DFT results

- stannite ZnCu2GeSe4: PET-OMAD-S (machine-learned potential) elastic constant C44 37.99 GPa, ν_VRH 0.326, longitudinal sound speed in the polycrystalline material 4.254 km s⁻¹, shear sound speed (polycrystalline) 2.163 km s⁻¹, elastic-constant Debye temperature TD 260.1 K [experimental value: Debye temperature 260 K (polycrystal, from elastic constants, from ultrasonic pulse-echo speeds of sound)]
- NiHfGe in F-43m, #216: GGA-PBEsol elastic constant C44 93.78 GPa, ν_VRH 0.260, longitudinal sound speed in the polycrystalline material 5.135 km s⁻¹, shear sound speed (polycrystalline) 2.923 km s⁻¹, elastic-constant Debye temperature TD 382.9 K
- 2H-GaSb: GGA-PBEsol elastic constant C44 24.23 GPa, ν_VRH 0.253, hardness (Vickers, empirical estimate) 4.536 GPa, longitudinal sound speed in the polycrystalline material 4.037 km s⁻¹, shear sound speed (polycrystalline) 2.323 km s⁻¹, elastic-constant Debye temperature TD 251.2 K [experimental value: GaSb (F-43m): longitudinal speed of sound 4.3 km/s, transverse speed of sound 2.52 km/s; GaSb (sphalerite, F-43m): Knoop hardness 4.48 GPa (varies by 0.27 GPa with indenter orientation); GaSb (zincblende, F-43m): Poisson's ratio 0.31, Debye temperature 266 K (300 K)]
- chalcopyrite GaLiTe2 in I-42d, #122, P = 1 GPa: PET-OMAD-S (machine-learned potential) elastic constant C44 18.58 GPa, ν_VRH 0.328, longitudinal sound speed in the polycrystalline material 3.240 km s⁻¹, shear sound speed (polycrystalline) 1.641 km s⁻¹, elastic-constant Debye temperature TD 179.6 K
- periclase (MgO), P = 4.5 GPa: GGA-PBE elastic constant C44 148.2 GPa, ν_VRH 0.195, longitudinal sound speed in the polycrystalline material 9.805 km s⁻¹, shear sound speed (polycrystalline) 6.034 km s⁻¹, elastic-constant Debye temperature TD 942.7 K [experimental value: MgO (Fm-3m) at ambient pressure: C44 156.13 GPa (single crystal, 298 K), Poisson's ratio 0.185 (isotropic average of measured elastic constants), transverse speed of sound 6.041 km/s, Debye temperature 946 K (calorimetric, low-temperature limit); MgO (rock salt, Fm-3m) at ambient pressure: longitudinal speed of sound 9.696 km/s (293 K, Hill average of single-crystal constants, resonance)]
- RuMoWTa in F-43m, #216: GGA-PBEsol elastic constant C44 118.6 GPa, ν_VRH 0.315, longitudinal sound speed in the polycrystalline material 5.457 km s⁻¹, shear sound speed (polycrystalline) 2.838 km s⁻¹, elastic-constant Debye temperature TD 379.9 K
- delta-WN in P-6m2: PET-OMAD-S (machine-learned potential) elastic constant C44 79.69 GPa, ν_VRH 0.351, longitudinal sound speed in the polycrystalline material 5.655 km s⁻¹, shear sound speed (polycrystalline) 2.708 km s⁻¹, elastic-constant Debye temperature TD 419.3 K
- Mo2RhAl5 in P4/mmm: PET-OMat-S (machine-learned potential) elastic constant C44 70.98 GPa, ν_VRH 0.312, longitudinal sound speed in the polycrystalline material 6.403 km s⁻¹, shear sound speed (polycrystalline) 3.348 km s⁻¹, elastic-constant Debye temperature TD 451.0 K
- WZrN in P3m1, #156: PET-OMat-S (machine-learned potential) elastic constant C44 72.42 GPa, ν_VRH 0.323, longitudinal sound speed in the polycrystalline material 5.476 km s⁻¹, shear sound speed (polycrystalline) 2.800 km s⁻¹, elastic-constant Debye temperature TD 387.1 K
- Mo2WTa in Fm-3m, #225: r²SCAN elastic constant C44 100.4 GPa, ν_VRH 0.305, longitudinal sound speed in the polycrystalline material 5.480 km s⁻¹, shear sound speed (polycrystalline) 2.903 km s⁻¹, elastic-constant Debye temperature TD 382.1 K
- CuCaN in P6_3/mmc, #194: PET-MAD-S 1.6 (machine-learned potential) elastic constant C44 53.94 GPa, ν_VRH 0.302, longitudinal sound speed in the polycrystalline material 6.076 km s⁻¹, shear sound speed (polycrystalline) 3.235 km s⁻¹, elastic-constant Debye temperature TD 453.2 K
- dolomite MgCaC2O6: PET-OMAD-S (machine-learned potential) elastic constant C44 39.28 GPa, ν_VRH 0.293, longitudinal sound speed in the polycrystalline material 7.271 km s⁻¹, shear sound speed (polycrystalline) 3.930 km s⁻¹, elastic-constant Debye temperature TD 594.1 K [experimental value: C44 39.1 GPa (Brillouin scattering), Poisson's ratio 0.295 (dolomite), longitudinal speed of sound 7.05 km/s (dolomite), transverse speed of sound 4.12 km/s (dolomite), Debye temperature 602.5 K (single crystal, 298 K, from elastic constants, Hill average from single-crystal elastic constants, ultrasonic pulse)]